HfSb (space group P213) by hybrid DFT (HSE06) -> cell volume per atom 22.0 Å³/atom
TaVSe5 (space group Pmn21) by rev-vdW-DF2 -> cell volume per atom 30.4 Å³/atom
Y3NiIn5 (space group P-62m) by PET-OMat-S (machine-learned potential) -> cell volume per atom 23.9 Å³/atom
orthorhombic CsPbBr3 (space group Pnma) by hybrid DFT (HSE06) -> cell volume per atom 39.5 Å³/atom; vs experiment: volume 39.83 Å³/atom (diffraction)